formula	symmetry	system	theory	remark	volume [Å³ per atom]	lab value
Mg3ZnN	Pm-3m, cubic	-	PBE	-	15.8	-
HfZrSe4	Cmmm, orthorhombic	at 4 gigapascals	PBEsol	-	24.4	-
GePb5C5Sn	Cm, monoclinic	+3% (001) biaxial strain	PBEsol	-	20.7	-
ZrTi7N8	C2/m	-1% biaxial strain in the (001) plane	GFN1-xTB (tight binding)	-	9.1	-
MgHgS2	P-4m2, tetragonal	-	PBEsol	-	23.9	-
WMo3Ru4	P-6m2, hexagonal	-	PBE	-	14.8	-
layered α-LiAlO2	-	+1% (0001) biaxial strain	PET-OMat-S (machine-learned potential)	-	8.4	unstrained LiAlO2 (P41212): volume 10.43 Å³/atom (345 K, diffraction)
Pb2ZrSnO6	R3m, rhombohedral	-	PBEsol	-	14.1	-
InAuSb2	R3m, rhombohedral	-	PBE	-	33.1	-
GeSiO4	Cmmm, orthorhombic	uniaxial [100] strain of -2%	PET-OMat-S+D3(BJ) (machine-learned potential)	-	8.6	-
rock-salt NaCl	Fm-3m	-	vdW-DF-C09	-	22.1	volume 22.43 Å³/atom (298 K, diffraction)
In2PBi	R3m, rhombohedral	uniaxial [11-20] strain of -0.8%	PET-MAD-S 1.6 (machine-learned potential)	-	31.5	-
CsSb	P63/mmc, hexagonal	-	PBEsol	-	68.0	CsSb (P212121): volume 46.16 Å³/atom (diffraction)
CdZnTe2	P-4m2, tetragonal	-	PW91	-	32.4	-
AgSn2	I4/mmm	-	RPBE	-	25.2	-
Ga2Al2SiO8	Cm	+0.75% biaxial strain in the (001) plane	MACE-MPA-0+D3(BJ) (machine-learned potential)	-	10.2	-
SC16 AlAs	-	-	AM05	-	21.3	AlAs (F-43m): volume 22.67 Å³/atom (diffraction)
Sr2TiNbO6	P4/mmm, tetragonal	-	PBE	-	12.9	-
LaNiC2	Amm2, orthorhombic	-	PBE	-	14.1	-
Ga5P4As	R3m, rhombohedral	-	LDA	-	20.1	-
PrBi2O4I	P4/mmm	at 8 GPa	PET-OMat-S (machine-learned potential)	-	17.8	PrBi2O4I (P4/mmm) at ambient pressure: volume 18.94 Å³/atom (diffraction)
TaWTe8	P422, tetragonal	-	SevenNet-0 (machine-learned potential)	doubtful: it relaxed to a cell whose proportions differ from the given one's by over 8%	30.2	-
Ga2Al2PAs3	Cm, monoclinic	-	PBE+D3(BJ)	-	22.6	-
Zr8Al4CN3	P-3m1, trigonal	-	PET-OMat-S (machine-learned potential)	-	16.8	-
YIn4N5	I4/mmm	-	r2SCAN	-	13.1	-
Cs2AgSbBr6	I4/mmm, tetragonal	-	PET-MAD-S 1.6 (machine-learned potential)	-	35.3	-
Hf2CN	C2/m, monoclinic	chemically ordered, R-3m	PET-OMat-S (machine-learned potential)	-	12.1	-
Rh	-	-	rSCAN	-	13.7	volume 13.75 Å³/atom (diffraction)
W2AgNi	Pmmm, orthorhombic	-	r2SCAN	-	14.7	-
Se	C2/m	at 0.5 GPa	PBE	-	22.9	Se (P21/c) at ambient pressure: volume 29.81 Å³/atom (299 K, diffraction)
kesterite Cu2ZnSnS4	-	uniaxial [100] strain of +3%	PBE	-	20.6	unstrained Cu2ZnSnS4 (I-4): volume 20.02 Å³/atom (293 K, diffraction)
CsKBr2	P-3m1, trigonal	-0.75% (0001) biaxial strain	PBEsol	-	40.2	-